Crystal; Space group; Case; experiment; Theory; Result
Th3AsN3; R3m; -; -; HSE; calculated minimum vertical gap between the valence and conduction bands 1.65 eV
CaAcIn (11-20) surface; P63/mmc; -; -; r²SCAN; surface energy 0.8 J/m^2
tsumoite (BiTe); -; -; formation enthalpy = -34 kJ/mol (298 K, EMF of concentration cells); LDA; formation enthalpy -0.2 eV atom⁻¹
GdNi5 (11-21) surface; P6/mmm; -; -; r²SCAN; surface energy 2.0 J/m^2
Ag2CdSnSeS3; Cm; -; -; HSE; magnetic moment per atom 0.0 μB/atom
Zr6O2N; P-31m; -; -; r²SCAN; compression modulus 173 GPa
GaSe2; P-1; -; -; DD-r2SCANH with spin-orbit coupling; calculated band gap Eg 1.6 eV
Ge3As2P; C2/m; -; -; r²SCAN; calculated band gap Eg 1.2 eV
Zr8ON2; C2/m; (001) surface; -; r²SCAN; surface energy 1.7 J/m^2
Hg2CdO2(SO4); P-1; -; -; r2SCAN+rVV10; "G 16 GPa; Young modulus 45 GPa"
1T-SiTe2; -; -; -; r2SCAN+rVV10; compression modulus 33 GPa
NbMo2O6; P42nm; -; -; r2SCAN+U; formation enthalpy -2.4 eV atom⁻¹
Y16PdAl15O48; P-1; -; -; harmonic phonons (r2SCAN, with PBEsol+U's Born charges); "lowest zone-center optical phonon frequency from r2SCAN (imaginary modes shown as negative) 97 1/cm; largest vibrational wavenumber at the Brillouin-zone centre (r2SCAN, LO shift omitted) 755 1/cm; lowest r2SCAN vibrational frequency among modes that double the unit cell (negative for an imaginary mode) 79 1/cm; largest imaginary phonon frequency (r2SCAN, given as negative, 0 if none) 0 1/cm; maximum phonon frequency (r2SCAN) 755 1/cm; ⟨ωph⟩ (r2SCAN) 398 1/cm"
In4Sb2O9; Pbam; -; -; r²SCAN; formation enthalpy -1.6 eV atom⁻¹
orthorhombic GdAlO3; -; -; -; an estimate of Ce³⁺'s light (r2SCAN+U ΔSCF and a learned potential's force constants); "predicted Stokes shift ΔS of the Ce³⁺ activator 0.24 eV; estimated bandwidth of each component of the Ce³⁺ emission doublet at 300 K 205 meV"
Ag16Zn8SbSi7O32; P1; -; -; r2SCANh; calculated band gap Eg 0.0 eV